Simulation summary

lanthanum scandate (P$\bar{6}$m2), in the LaYO$_3$ lattice by GW (G0W0@PBE) => calculated bandgap energy 2.96 eV; vs observed: unstrained LaScO3 (Pnma): band gap 6.0 eV (onset of optical conductivity)
wurtzite cadmium sulfide (P6$_3$mc) by HSE06@PBE => calculated bandgap energy 2.11 eV; vs observed: band gap 2.41 eV
2H-SiC (P63mc), -0.5% biaxial strain in the (10-10) plane by HSE06@PBE => calculated bandgap energy 3.18 eV; vs observed: unstrained SiC (2H, P63mc): band gap 3.2 eV
chalcopyrite-type LiPN$_2$, at a pressure of 5 GPa by PBE0@PBE => calculated bandgap energy 5.77 eV
zinc-blende BP (F-43m) by SCAN => calculated bandgap energy 1.52 eV; vs observed: band gap 2.0 eV (zinc blende)
antifluorite lithium telluride (Fm$\bar{3}$m) by DFT (PBEsol) => calculated bandgap energy 2.34 eV
sphalerite zinc selenide by GW (G0W0@PBE) => calculated bandgap energy 2.38 eV; vs observed: band gap 2.82 eV (zincblende, 0 K)
In2GaAlSb4 (P-42m) by B3LYP => calculated bandgap energy 1.16 eV